Computed values

Within optB88-vdW, YTaO4 (yttrium tantalate) (#119) is found to have a calculated largest eigenvalue gap in the neighborhood of the Fermi level of 2.460 eV and a calculated HOMO-LUMO gap of 2.460 eV. Experimentally, YTaO4 (P2/c) has a band gap of 5.1 eV (powder, absorption edge and luminescence excitation).

Within HSE06@PBE, neutral zirconium on the hafnium site (Zr_Hf) (site 1 of 2) in ZrHf3O8 (#121) (simulation box of 24 atoms) is found to have a calculated largest eigenvalue gap in the neighborhood of the Fermi level of 6.319 eV and a calculated HOMO-LUMO gap of 6.319 eV.

Within DFT (r2SCAN), gallium substituting for silicon (Ga_Si) (next to 2 Ge and 2 Si) in Ge7Si5 (#5) (6.67% Ga doping) (remark: doubtful: the k-points may have missed a band edge, or a crossing of bands) is found to have a calculated largest eigenvalue gap in the neighborhood of the Fermi level of 0.695 eV.

Within PBE0, SnSi5 (#119) is found to have a calculated largest eigenvalue gap in the neighborhood of the Fermi level of 1.489 eV and a calculated HOMO-LUMO gap of 1.489 eV.

AlGaN2 (#156) was studied in PBEsol+D3(BJ), where its calculated largest eigenvalue gap in the neighborhood of the Fermi level equals 2.633 eV and its calculated HOMO-LUMO gap equals 2.633 eV.

A neutral gallium vacancy (V_Ga) (site 1 of 4) in Al2Ga4P3As3 (#8) (simulation box of 36 atoms) was studied in DFT (r2SCAN), where its calculated largest eigenvalue gap in the neighborhood of the Fermi level equals 1.293 eV and its calculated HOMO-LUMO gap equals 0.000 eV.

P substituting for O (site 1 of 2) in GeSiO4 (C2221) (1 in 16) was studied in PBE+D3(BJ), where its calculated largest eigenvalue gap in the neighborhood of the Fermi level equals 1.585 eV and its calculated HOMO-LUMO gap equals 1.365 eV.

Within HSEsol, gallium substituting for tin (Ga_Sn) (site 2 of 2) in Sn2TiZrS8 (#156) (substituted fraction x = 1/6) is found to have a calculated largest eigenvalue gap in the neighborhood of the Fermi level of 0.426 eV and a calculated HOMO-LUMO gap of 0.000 eV.